Simulation summary

formula & symmetry & system & theory & remark & result & experiment \\
\hline
InGaN2 & P3m1 & - & DFT (PBEsol) & - & mean atomic volume 13.4 Å3/atom & - \\
AuAg & R-3m & (11-20) surface, 5.8 Å film & WC & - & electronic DOS in a window of about ±0.2 eV centered on the Fermi energy 0.295 states/eV per atom & - \\
HfSnSe4 & I41/a & (001) surface, 6.9 Å film & PET-OMat-S (machine-learned potential) & - & specific surface energy 0.31 J/m^2 & - \\
B4 MgO & - & V(Mg)^0 center, 36 atoms per supercell & DFT (r2SCAN) & - & theoretical largest energy gap near the Fermi level 3.586 eV; theoretical E_gap (HOMO-LUMO) 0.000 eV & undoped MgO (rock-salt, Fm-3m): band gap = 8.0 eV (approximate value) \\
perovskite SrSnO3 & Pnma & (001)-oriented surface, 11.6 Å thick film & DFT (PBE) & - & theoretical VBM–CBM gap 1.28 eV & bulk SrSnO3 (Pnma): band gap = 3.9 eV (powder, 295 K, UV-Vis-NIR reflectance) \\
SiGe & R3m & P(Ge) center (site 2 of 7), doped with 14.3% phosphorus & GFN1-xTB (tight binding) & - & theoretical E_gap (HOMO-LUMO) 0.000 eV & - \\
niobium nitride NbN & I41md & (110)-oriented surface, 4.1 Å thick film & DFT (PBE) & - & nearest-neighbor distance averaged over all atoms 2.089 Å; vertical distance between the film's topmost and bottommost nuclei 2.881 Å; minimum distance between any two atoms 2.056 Å & - \\
In2BrCl & Pm & - & DFT (PBE) & - & highest phonon frequency at q = 0 for the cell used in the calculation 121.7 cm-1 & - \\
3C-GaP & - & Sb(P) center, on 1 of 27 sublattice sites & PET-OMat-S (machine-learned potential) & - & substitutional energy 1.11 eV & - \\
potassium strontium vanadium oxide KSrVO4 & Pnma & Pb(Sr) center, on 1 of 4 sublattice sites & DFT (PBE) & - & unit cell dimension a 7.546 Å; lattice parameter b 5.955 Å; lattice parameter c 10.10 Å; average of the 7 shortest interatomic distances from the doping site 2.665 Å; volumetric strain based on volume per atom 0.691 % & - \\
monoclinic LaNbO4 & - & (010)-oriented surface, 5.7 Å thick film & DFT (PBEsol) & - & nearest-neighbor distance averaged over all atoms 1.927 Å; vertical distance between the film's topmost and bottommost nuclei 4.724 Å; minimum distance between any two atoms 1.826 Å & - \\
titanium sulfide TiS & P63/mmc & (10-10)-oriented surface, 8.5 Å thick film & DFT (PBEsol) & - & theoretical VBM–CBM gap 0.00 eV & - \\
In2GaP3 & I-4m2 & (100) surface, 4.0 Å film & DFT (PBEsol) & - & nearest-neighbor distance averaged over all atoms 2.397 Å; vertical distance between the film's topmost and bottommost nuclei 2.655 Å; minimum distance between any two atoms 2.288 Å & - \\
tantalum niobium carbide TaNb2C3 & P-3m1 & (10-10)-oriented surface, 5.5 Å thick film & DFT (PBE) & - & electronic DOS in a window of about ±0.2 eV centered on the Fermi energy 0.364 states/eV per atom & - \\
manganese iron germanide MnFeGe2 & P21 & (001)-oriented surface, 9.4 Å thick film & DFT (PBE) & - & nearest-neighbor distance averaged over all atoms 2.414 Å; vertical distance between the film's topmost and bottommost nuclei 8.935 Å; minimum distance between any two atoms 2.362 Å & - \\
PbSi2Ge3 & P3m1 & Ge(i)^0 center, 24 atoms per supercell & DFT (PBE) & - & maximum host-atom displacement 1.852 Å & - \\
Si5C3Ge2 & Cm & Ga substituting for Si (site 5 of 5), 10% Ga & DFT (r2SCAN) & doubtful & d_avg (doped site to nearest atom) 1.981 Å & - \\
zinc iron hafnium oxide ZnFe2HfO6 & R3 & - & r²SCAN+rVV10 & - & theoretical largest energy gap near the Fermi level 1.754 eV; theoretical E_gap (HOMO-LUMO) 1.754 eV & - \\
intermetallic AuZnGa & P31m & - & rVV10 & - & electronic DOS in a window of about ±0.4 eV centered on the Fermi energy 0.293 states/eV per atom & - \\
Rh & - & (110)-oriented film, ~13 Å thick, outermost Rh replaced by Ag & DFT (PBEsol) & - & nearest-neighbor distance averaged over all atoms 2.649 Å; distance between the outermost atomic planes 12.31 Å; nearest-neighbor distance between a substituted site and the rest of the film 2.775 Å & - \\
TaNbS3Se & P3m1 & neutral Ta vacancy, 24-atom cell, from the pure elements & PBE+D3(BJ) & - & formation energy E_f 4.24 eV & - \\
magnesium bismuth oxide MgBi2O6 & Pmn21 & - & DFT (PBEsol) & - & unit cell dimension a 7.847 Å; lattice parameter b 5.720 Å; lattice parameter c 5.358 Å; calculated density 7.433 g/cc; nearest-neighbor distance averaged over all atoms 2.087 Å; average bond length from Mg to its 6 closest atoms 2.131 Å & - \\
titanium tin selenide TiSnSe4 & P2/m & two-dimensional (2D) nanosheet, 1-layer & DFT-LDA & doubtful: it includes the strain energy of another functional's geometry & enthalpy of formation -0.64 eV per atom & - \\
ZrGa3 & I4/mmm & - & PBEsol+SOC & - & electronic DOS in a window of about ±0.4 eV centered on the Fermi energy 0.296 states/eV per atom & - \\